1. Sc<sub>2</sub>ZnGa intermetallic in P4/mmm, No. 123: HSE06 (remark: doubtful: it includes the strain energy of another functional's geometry) ΔH<sub>f</sub> -0.55 eV per atom
2. Pt<sub>8</sub>NiPd intermetallic in P4/m, No. 83, biaxially strained by -1.6% in the (001) plane: PBEsol (remark: without LO-TO splitting) highest Γ-point phonon frequency 206 cm⁻¹
3. CuZn3 in I4/mmm: r²SCAN ρ<sub>ph</sub>(300 K) in the ab plane 3.926 μΩ·cm, phonon resistivity ρ<sub>ph</sub> parallel to c at T = 300 K 4.195 μΩ·cm, electron-phonon coupling constant λ 0.280, mean free path of electrons at 300 K 23.35 nm
4. K<sub>2</sub>SnMg<sub>2</sub>Te<sub>4</sub> (potassium tin magnesium telluride) in C2/m, No. 12: HSE06 calculated band gap 1.56 eV
5. Ca<sub>3</sub>SrNb<sub>2</sub>O<sub>9</sub> (calcium strontium niobium oxide) in P-3m1, No. 164: LDA (remark: doubtful) directional harmonic mean hole mass ⟨1/m<sub>h</sub>*⟩⁻¹ 1.769 m_0
6. ordered Ga<sub>0.75</sub>Al<sub>0.25</sub>As<sub>0.5</sub>Sb<sub>0.5</sub> in P3m1, No. 156: PBEsol atomic volume 25.6 Å³ per atom
7. MgYAlSn<sub>2</sub> intermetallic in P3m1, No. 156: vdW-DF3-opt1 atomic volume 25.7 Å³ per atom
8. Li2ZnSnSTe3 in Cm: r²SCAN conduction-band effective mass 0.26 m_0
9. NiAuAg2 in R3m: PET-OMat-S (machine-learned potential) minimum optical phonon frequency ω<sub>min</sub> at the Γ point (imaginary modes negative) 49.37 cm⁻¹
10. Sb<sub>6</sub>O<sub>8</sub>S in R-3, No. 148: AM05 directional harmonic mean hole mass ⟨1/m<sub>h</sub>*⟩⁻¹ 1.040 m_0
11. Ruddlesden-Popper Ba<sub>2</sub>SnO<sub>4</sub>, uniaxial [100] strain of +4.5%: DD-r2SCANH calculated band gap 5.12 eV
12. MnGaSn intermetallic in I4mm, No. 107, biaxially strained by +1% in the (001) plane: LAK total magnetic moment per atom 0.00 μB per atom
13. LiBeP in F-43m: r²SCAN calculated minimum vertical band gap 3.156 eV
14. Cs<sub>2</sub>LaBiS<sub>4</sub> (cesium lanthanum bismuth sulfide) in P2/m, No. 10: r²SCAN (remark: without LO-TO splitting) highest Γ-point phonon frequency 256 cm⁻¹
15. stannite Cu<sub>2</sub>ZnGeSe<sub>4</sub> in I-42m, No. 121, under biaxial strain of +2% in the (001) plane, other dimensions fixed: MACE-MPA-0 (machine-learned potential) minimum optical phonon frequency ω<sub>min</sub> at the Γ point (imaginary modes negative) 63.63 cm⁻¹
16. Ca<sub>2</sub>CdSe<sub>3</sub> (calcium cadmium selenide) in Immm, No. 71: PBEsol conduction-band effective mass 0.24 m_0
17. TaB<sub>2</sub> (tantalum boride) in R-3m, No. 166: LDA atomic volume 10.1 Å³ per atom [lab value: TaB2 (P6/mmm): volume = 8.90 Å³/atom (diffraction)]
18. Ti<sub>2</sub>PtAl<sub>3</sub> intermetallic in R-3m, No. 166: PBEsol+SOC mean density of states in a window of roughly ±0.2 eV centred on E<sub>F</sub> 0.951 states/eV per atom
19. ordered LaAl<sub>0.5</sub>Ga<sub>0.5</sub> in Pm, No. 6: MACE-MPA-0 (machine-learned potential) atomic volume 28.6 Å³ per atom
20. anatase TiO<sub>2</sub>: PBEsol minimum optical phonon frequency ω<sub>min</sub> at the Γ point (imaginary modes negative) 139.7 cm⁻¹, orientation-averaged phonon thermal conductivity at 300 K 9.430 W m-1 K-1, lattice thermal conductivity perpendicular to the c axis at 300 K 11.30 W m-1 K-1, c-axis κ<sub>lat</sub> at 300 K 5.694 W m-1 K-1, orientation-averaged phonon thermal conductivity at 300 K for isotopically pure material 9.458 W m-1 K-1 [lab value: TiO2 (I41/amd): thermal conductivity = 13.9 W/(m K) (film, 345 nm, in the basal plane, 295 K, beam-offset time-domain thermoreflectance), thermal conductivity = 4.3 W/(m K) (film, 345 nm, along c, 295 K, time-domain thermoreflectance); TiO2 (anatase, I41/amd): thermal conductivity = 5.7 W/(m K) (300 nm polycrystalline sputtered film, through-thickness, electrical conductivity below 3 S/m, pulsed light heating thermoreflectance)]
21. Ni2PtAg3Bi6 in R-3, +1% biaxial strain in the (0001) plane, other dimensions held: PET-OMAD-S (machine-learned potential) strain energy per atom 2.360 meV/atom, average in-plane stress (σ<sub>xx</sub> + σ<sub>yy</sub>)/2 (tensile > 0) 1.632 GPa
22. Hg<sub>2</sub>SiSe<sub>4</sub> in I-4, No. 82: PBEsol conduction-band effective mass 0.10 m_0
23. ordered Cd<sub>0.25</sub>Zn<sub>0.75</sub>O in P-4m2, No. 115: SCAN (remark: doubtful: it includes the strain energy of another functional's geometry) ΔH<sub>f</sub> -1.51 eV per atom
24. L12 ZrRh<sub>3</sub>, biaxially strained by +2.4% in the (111) plane: HSE03 calculated band gap 0.00 eV
25. K2Na2MgZn3P4 in Fmm2: MACE-MPA-0 (machine-learned potential) atomic volume 22.1 Å³ per atom
26. TiAgZn<sub>2</sub> intermetallic in Fm-3m, No. 225, fixed ZrAgZn<sub>2</sub> cell: LDA mean density of states in a window of roughly ±0.2 eV centred on E<sub>F</sub> 0.640 states/eV per atom, ⟨v<sub>F</sub>⟩ 3.276 10⁵ m/s
27. MgBe2ZnS4 in P-42m: B3PW91 calculated band gap 4.66 eV
28. In3Ga in Pm-3m: BEEF-vdW (remark: without LO-TO splitting) highest Γ-point phonon frequency 106 cm⁻¹
29. In3Ga2As5 in Imm2: HSE06 directional harmonic mean hole mass ⟨1/m<sub>h</sub>*⟩⁻¹ 0.088 m_0
30. LaCuP<sub>2</sub> (lanthanum copper phosphide) in I-4m2, No. 119: PET-OMat-S (machine-learned potential) atomic volume 19.5 Å³ per atom
31. 4H-ZnS, at 2.5 gigapascals: r²SCAN orientation-averaged phonon thermal conductivity at 300 K 32.44 W m-1 K-1, lattice thermal conductivity perpendicular to the c axis at 300 K 33.25 W m-1 K-1, c-axis κ<sub>lat</sub> at 300 K 30.82 W m-1 K-1, orientation-averaged phonon thermal conductivity at 300 K for isotopically pure material 37.03 W m-1 K-1 [lab value: ZnS (phase not stated) at ambient pressure: thermal conductivity = 0.27 W/(cm K) (300 K, pulse method); ZnS (wurtzite, P63mc) at ambient pressure: thermal conductivity = 27 W/(m K) (in the basal plane); ZnS (zincblende, F-43m) at ambient pressure: thermal conductivity = 0.264 W/(cm K), or 26.4 W/(m K) (273 K)]
32. ordered Hg<sub>0.5</sub>Mg<sub>0.5</sub>Se<sub>0.75</sub>Te<sub>0.25</sub> in P-4m2, No. 115, biaxially strained by +0.8% in the (100) plane: r²SCAN calculated minimum vertical band gap 0.530 eV